First-principles data

compound	symmetry	case	observed	theory	remark	atomic volume [Å^3/atom]
double perovskite La₂LiO₆Ta	-	-	-	HSE	-	13.0
Ge₂Nb₅Ru	P-4m2, tetragonal	-	-	GGA-PBEsol	-	16.0
CsAlSe2	C2/c	-	-	SevenNet-l3i5+D3(BJ) (machine-learned potential)	-	34.0
BF₁₅O₃Te₃	P6₃/m, hexagonal	under biaxial strain of -1.5% in the (0001) plane	unstrained BF15O3Te3 (P63/m): volume = 15.40 Å³/atom (diffraction)	PET-OMAD-S+D3(BJ) (machine-learned potential)	-	14.8
MnSn6	Cmcm	at 4 GPa	-	r²SCAN	-	23.8
P₂ScZr	R-3m, rhombohedral	-	-	GGA-PBEsol	-	17.9
Hg3Mg5S7Se	P3m1	-	-	PET-MAD-S 1.6 (machine-learned potential)	-	24.4
NiO₃Se	Pnma, orthorhombic	under biaxial strain of -4.5% in the (001) plane	-	GGA-PBEsol	not the ground state	10.0
C16H15	P-1	at 0.5 GPa	-	r2SCAN+D4	doubtful: the cell isn't fully relaxed	8.4
Hg₂MgTe₆Zn₃	P3m1, trigonal	under biaxial strain of -1.2% in the (10-10) plane	-	r²SCAN	-	31.3
C6H10F6N2Si	P2/c	at 2 GPa	C6H10F6N2Si (P2/c) at ambient pressure: volume = 9.40 Å³/atom (100 K, diffraction)	PET-MAD-S 1.6+D3(BJ) (machine-learned potential)	-	8.4
CuCo3Au3In3	P3m1	-	-	PET-OMat-S (machine-learned potential)	-	17.4
Sc4S3	Cmmm	-	-	PET-OMat-S (machine-learned potential)	-	19.3
AgCu₆Ni	Pmm2, orthorhombic	-	-	PET-OMat-S (machine-learned potential)	-	12.5
CuIn₆Sb₂	P-62c, hexagonal	-	-	GGA-PBEsol	-	24.9
AgGaOS	C2, monoclinic	-	-	GGA-PBEsol	doubtful: a label or description may not fit the structure that was computed	16.7
BiF₃	P6₃/mmc, hexagonal	at p = 10 GPa	BiF3 (Fm-3m) at ambient pressure: volume = 12.09 Å³/atom (295 K, diffraction)	HSE	-	12.1
Pb2CdSnTe4	F222	-	-	PET-OMat-S (machine-learned potential)	-	33.2
ordered ZnSiAs₁.₅P₀.₅	C2, monoclinic	-	-	r²SCAN	-	20.8
Co₂Hf₂Zn	Immm, orthorhombic	-	-	GGA-PBEsol	-	15.0
Sb₂ZnZr₆	P-62m, hexagonal	-	-	PET-OMat-S (machine-learned potential)	-	22.1
monoclinic C₅Nb₆	-	-	volume = 12.00 Å³/atom (diffraction)	HISS+SOC	-	11.9
BeHg₃S₄	P-43m, cubic	under biaxial strain of +1.2% in the (001) plane	-	HSE	-	22.7
CaGeHg₂	Fm-3m, cubic	-	-	GGA-PBEsol	-	22.3
Sn	C2/m, monoclinic	-	Sn (I41/amd): volume = 27.05 Å³/atom (diffraction)	r²SCAN	-	36.8
Fe3GaZn2	P4/mmm	-	-	r²SCAN	-	12.9
PtRu₇	P-6m2, hexagonal	-	-	GFN1-xTB (tight binding)	-	14.7
In₅RhSc	P4/mmm, tetragonal	-	-	HSE	-	21.7
Ti2Fe2Rh2GaAl	P-4m2	-	-	PET-OMat-S (machine-learned potential)	-	13.3
Al₃Hf₃NiPt₂	P-62m, hexagonal	-	-	SevenNet-l3i5 (machine-learned potential)	-	17.0
Rb2AgAuCl5F	Fmm2	-	-	PET-MAD-S 1.6+D3(BJ) (machine-learned potential)	-	26.1
AgF₅Mg₂	Cmcm, orthorhombic	-	-	r2SCAN+D3(BJ)	-	12.2